crystal, space group, case, theory, remark, result, measured
manganese ditelluride, "Pa-3, no. 205", "(001) facet, 12.6 Å thick film", PBEsol, -, surface energy 0.62 J/m², -
GaAl₂Sb₂As, "P3m1, no. 156", -, MS2, -, calculated widest gap near the Fermi level 0.527 eV; calculated gap between filled and empty levels 0.527 eV, -
ordered In₀.₅Ga₀.₅Se₀.₅Te₀.₅, "P3m1, no. 156", "2D sheet, number of layers: 2", PBE+D3(BJ), -, calculated band gap 0.54 eV, -
Mg2Zn2SnSiO8, Imm2, -, PBE, -, energy of mixing from MgZnSiO4 and MgZnSnO4 in the Imma structure 27.62 meV/atom, -
PbSnSSe, R3m, "(11-20) surface, 8.5 Å film", PBE, -, surface energy 0.17 J/m², -
KZnBi, "P4/nmm, no. 129", -, PBEsol, -, volume 29.7 Å³ per atom, -
CsCl, Pm-3m, -, PET-OMat-S+D3(BJ) (machine-learned potential), -, volume 35.4 Å³ per atom, volume = 34.84 Å³/atom (diffraction)
α-cadmium sulfate, -, "indium atom occupying a cadmium lattice site, substitution level 1/4", PBE+D3, -, calculated widest gap near the Fermi level 1.626 eV; calculated gap between filled and empty levels 0.000 eV, -
Ruddlesden-Popper barium orthostannate, "I4/mmm, no. 139", "(001) facet, 6.6 Å thick film", PW91, -, calculated band gap 2.31 eV, -
ordered MgS₀.₃₇₅Se₀.₆₂₅, "R3m, no. 160", "arsenic atom occupying a sulfur lattice site (site 3 of 3), 11.1% As-doped", HSE06, -, calculated widest gap near the Fermi level 1.734 eV; calculated gap between filled and empty levels 1.458 eV; net spin moment of the cell 1 μB; largest spin moment on one atom 0.339 μB, -
NbRu₂Al, "P4/mmm, no. 123", "(110) facet, 4.4 Å thick film", PBE, doubtful, density of states within about 0.2 eV of the Fermi level 0.989 states/eV per atom, -
Cd2ZnSTe2, Imm2, "(010) surface, 6.5 Å film", LDA, -, mean distance to the nearest neighbour 2.542 Å; distance between the film's outermost nuclei 4.946 Å; shortest distance between two atoms 2.345 Å, -
ordered Hf₀.₅Ti₀.₅O₂, "Pmn2₁, no. 31", "(100) facet, 3.9 Å thick film", PBE, -, electron affinity 3.29 eV, -
TiSiC₂, "P6₃mc, no. 186", "neutral silicon-on-carbon antisite defect (next to 3 Si and 1 Ti), 32-atom supercell", PBE, -, calculated gap between filled and empty levels 0.066 eV, -
MgCd₂Zn₃O₆, "P31m, no. 157", -, LDA, -, volume 12.9 Å³ per atom, -
zinc blende mercury telluride, -, -, LDA, doubtful, shear modulus (Hill average) 12.22 GPa; Young's modulus (Hill average) 33.77 GPa; elastic constant C11 56.02 GPa; elastic constant C12 43.07 GPa; elastic constant C44 18.69 GPa; Poisson's ratio (Hill average) 0.381, "shear modulus = 14.7 GPa, Young's modulus = 39.4 GPa (290 K, Hill average from single-crystal stiffnesses), C11 = 54.8 GPa (zincblende, 290 K), C12 = 38.1 GPa (zincblende, 290 K), C44 = 20.4 GPa (single crystal, 290 K), Poisson's ratio = 0.344 (isotropic average of measured elastic constants)"